Calculated properties

spinel CoNi2O4 [Fd-3m]; DFT (r2SCAN); B0: 211 GPa
CuZn2GaS4 [I-4], (100) surface; DFT (r2SCAN); surface energy: 1.1 J/m^2
trigonal Ca2MgO3 [P-3m1], calcium self-interstitial (Ca_i); the study of a defect in DD-RSH-CAM (with r²SCAN's lattice and size correction); DD-RSH-CAM depth of the defect's deepest level from the nearer band edge: 1.12 eV
hexagonal AlC2GeV4 [P-6m2]; DFT-PBEsol; B0: 194 GPa
tetragonal Cl6Rh2Se9 [I41/a]; hybrid DFT (HSE06); calculated minimum vertical gap between the valence and conduction bands: 2.53 eV
Be2GeSiN4 [I-4]; G0W0@r²SCAN (with r²SCAN's spin-orbit coupling added); calculated Eg^dir (G0W0+SOC): 5.50 eV; smallest vertical gap minus band gap by single-shot GW including spin-orbit effects: 0.11 eV
tetragonal dimolybdenum nitride; DFT-PBEsol; elastic shear modulus: 114 GPa; Young's modulus of elasticity: 306 GPa [observed: Mo2N (fcc, Fm-3m): Young's modulus 401 GPa (film, nanoindentation)]
Zr4IrCu [I422]; DFT (r2SCAN); B0: 132 GPa
tetragonal MgPt15Si8 [I-4m2]; DFT (r2SCAN); elastic shear modulus: 56 GPa; Young's modulus of elasticity: 154 GPa
Zn(C4H6N2)(HPO3) [P212121]; r²SCAN+rVV10; volume per atom: 10 Å³ per atom [observed: volume 10.21 Å³/atom (100 K, diffraction)]
cubic ReTa2W [Fm-3m], (111) face; DFT (r2SCAN); work function Φ: 3.9 eV
monoclinic Ag4GaIn3O32Se8 [C2/m], (10-1) face; DFT (r2SCAN); surface energy: 0.4 J/m^2
orthorhombic AgHf [Cmcm]; DFT (r2SCAN); ΔEf: 0.1 eV per atom
orthorhombic Al2CaSe4 [Fddd], (113) face; DFT (r2SCAN); surface energy: 0.5 J/m^2
CaAl2Ge2 [I4/mmm], (001) surface; DFT (r2SCAN); surface energy: 0.4 J/m^2
monoclinic Cd7Cs8F48In8Ru [Cm]; DFT (r2SCAN); ΔEf: -2.7 eV per atom
tetragonal AlCuPt2 [P4/mmm], (101) face; DFT (r2SCAN); work function Φ: 4.7 eV
monoclinic LuO9Ta3 [P21/m]; DFT (r2SCAN); elastic shear modulus: 92 GPa; Young's modulus of elasticity: 231 GPa
tetragonal InNi6Te2 [I4mm]; r²SCAN+rVV10; elastic shear modulus: 55 GPa; Young's modulus of elasticity: 144 GPa
orthorhombic MnScSi [Pnma]; DFT (r2SCAN); elastic shear modulus: 72 GPa; Young's modulus of elasticity: 172 GPa
CuRh2O4 [I41/amd]; hybrid DFT (HSE06); volume per atom: 11 Å³ per atom [observed: volume 10.76 Å³/atom (295 K, diffraction)]
trigonal Co2O6Sb [P-31m], (10-11) face; r²SCAN+rVV10; surface energy: 1.5 J/m^2
MgNb2O6 [Pbcn], element: Nb; PBEsol+U+V (U and V by linear response); maximum local magnetic moment (PBEsol+U+V): 0.00 μ_B
rhombohedral Ba2CuPt [R3m]; rev-vdW-DF2; magnetic moment per atom: 0.0 μB/atom